DFT results

CsMoO₂F₃ in No. 74 by r²SCAN → theoretical band gap 3.92 eV
C15 ErPt₂ by PBE (remark: 4f levels left out) → theoretical band gap 0.00 eV
LiSrBi in Pnma by r²SCAN → formation energy -1.01 eV per atom
ZrTaNi₂Si₂ in No. 189 by r²SCAN → formation energy -0.73 eV per atom
LuRuIrSn in No. 216 by r²SCAN → volume 17.2 Å³ per atom
Cr2TiNbO8 in Imm2, transition: Curie by PBE+U fit to orders, mean field → mean-field Curie temperature by the fit to orders 416 K
NiNbTe₂ in No. 53 by PBE → net magnetic moment 0.00 μB per atom
Cr₂VO₅ in No. 9, transition: Curie by PBE force theorem, mean field → mean-field Curie temperature by the force theorem 425 K
Lu₄Ru₇Ge₆ in No. 229 by PBE → density 10.73 g/cm³, energy above competing phases -8 meV/atom, cohesive energy 5.66 eV/atom, states at Fermi level 0.75 per eV per atom
SrV2O4 in C2/m by PBE → net magnetic moment 0.00 μB per atom
NaGa2H7 in C2 by r²SCAN → theoretical band gap 4.96 eV
EuRe₄B₄ in No. 94 by r²SCAN → density 13.40 g/cm³, energy above competing phases -6 meV/atom, cohesive energy 6.69 eV/atom, states at Fermi level 0.56 per eV per atom
Cs₂PtH₄ in No. 136 by HSE06 → theoretical least direct gap 4.43 eV
CaZrTeO₆ in No. 33 by HSE06 → theoretical least direct gap 4.92 eV
Cs₄PtCN₂ in No. 8 by r²SCAN → density 5.01 g/cm³, energy above competing phases 30 meV/atom, cohesive energy 3.56 eV/atom
CeScN2 in R-3m by r²SCAN → formation energy -1.83 eV per atom
beta-BaZn₂As₂ in No. 139 by r2SCAN+rVV10 → formation energy -0.82 eV per atom
(CNCl)₂(C₂Cl₄) in No. 12 by r2SCAN+D4 → formation energy 0.11 eV per atom
Ti₅GeTe₂ in No. 140 by r²SCAN → density 6.75 g/cm³, energy above competing phases 52 meV/atom, cohesive energy 4.61 eV/atom, states at Fermi level 0.76 per eV per atom
CsFeO₂ in No. 122, transition: Néel by r2SCAN linear response, mean field → mean-field Néel temperature by linear response 1626 K
InNb₆S₈ in No. 174 by r²SCAN → density 5.60 g/cm³, energy above competing phases -6 meV/atom, cohesive energy 5.53 eV/atom, states at Fermi level 0.19 per eV per atom
Ca2SiO4 in P-3m1 by r²SCAN → formation energy -3.22 eV per atom [experimental value: Ca2SiO4 (phase not stated): formation enthalpy = -538 kcal/mol, or -3.333 eV/atom (298 K)]
WFe₄NiAl₄ in No. 166 by r²SCAN → density 8.00 g/cm³, energy above competing phases 65 meV/atom, cohesive energy 4.81 eV/atom, states at Fermi level 0.21 per eV per atom
RbCoCl₃ in No. 221 by r2SCAN+U+rVV10 → largest atomic moment 2.64 μB, magnetisation 0.00 T, lead of parallel spins over the best other order -81 meV per magnetic atom [experimental value: RbCoCl3 (P63/mmc): ordered moment = 3.19 μB (for Co, 1.5 K, neutron powder diffraction)]
AgPbF6 in P-1 by HSE06 → volume 17.3 Å³ per atom
delafossite AgCrO₂ by DFT (HSE06) → band gap of the HSE06 run from which G0W0 starts 3.14 eV
CsNbMo₂S₆ in No. 38 by r2SCAN+rVV10 → volume 24.2 Å³ per atom
CeRuCu in No. 62 by r²SCAN → theoretical band gap 0.00 eV
ordered Mg₂Cd₀.₅Zn₀.₅N₂ in No. 24 by r²SCAN → formation energy -0.55 eV per atom
Ba₄Mo₉S₂₂ in No. 8 by r2SCAN+rVV10 → net magnetic moment 0.00 μB per atom
LiYbInPb in No. 47 by r²SCAN → net magnetic moment 0.00 μB per atom
TiVF₆ in No. 14 by r2SCAN+U fit to orders, Monte Carlo → Curie temperature by the fit to orders 62 K